Calculated properties

Crystal  Symmetry  System  Functional  Mean atomic volume [Å³ per atom]  measured
Ca5SSe4  Immm  -  OFR2  24.7  -
triclinic HfTaRh2  P-1  -  DFT-HSE06  16.8  -
monoclinic Au2ZnSiS2Te2  C2  -  vdW-DF-C09  25.5  -
CaMgFe4O6  C2/m  -  MACE-MPA-0 (machine-learned potential)  11.3  -
ScSb2Se2S2Br  C2/m  +1% uniaxial strain along [010]  HSE06+D3(BJ)  23.4  -
hexagonal HfZrAsP  P-6m2  -  DFT-r2SCAN  19.1  -
triclinic Ni3V2O8 (nickel orthovanadate)  P-1  -  DFT-r2SCAN  11.3  Ni3V2O8 (Cmce): volume 10.65 Å³/atom (diffraction)
tetragonal CuGa3Sb2Se2  P-4m2  -  r²SCAN+D4  25.0  -
trigonal Al2AsSb  P3m1  under 1 GPa  DFT-r2SCAN  25.7  -
triclinic Y3CuS6  P-1  -  DFT (LDA)  20.5  -
tetragonal Ca2AlC4  I4/mmm  -  DFT (LDA)  13.5  -
tetragonal AgCuAl2S4  I-4  -  DFT-PBEsol  19.3  -